compound & space group & method & ΔH_f [eV atom⁻¹] & lab value \\
\hline
Sr2SnO4 & P42/ncm & r2SCAN meta-GGA & -2.6 & - \\
Cs2Ni3HfTe6 & R-3m & r2SCAN meta-GGA & -0.6 & - \\
MoSI & F-43m & r2SCAN meta-GGA & -0.7 & - \\
zinc-blende GaN & F-43m & HSE06 hybrid DFT & -0.6 & GaN (P63mc): formation enthalpy = -100 kJ/mol \\
perovskite EuTiO3 & Pm-3m & r2SCAN meta-GGA & -3.5 & - \\
cubic perovskite LiBaH3 & - & r²SCANh & -0.6 & - \\
Pb2Ce2N2Se3 & R-3m & r2SCAN meta-GGA & -1.3 & - \\
Cd(ClO4)2 & P-3 & optB86b-vdW & -0.2 & - \\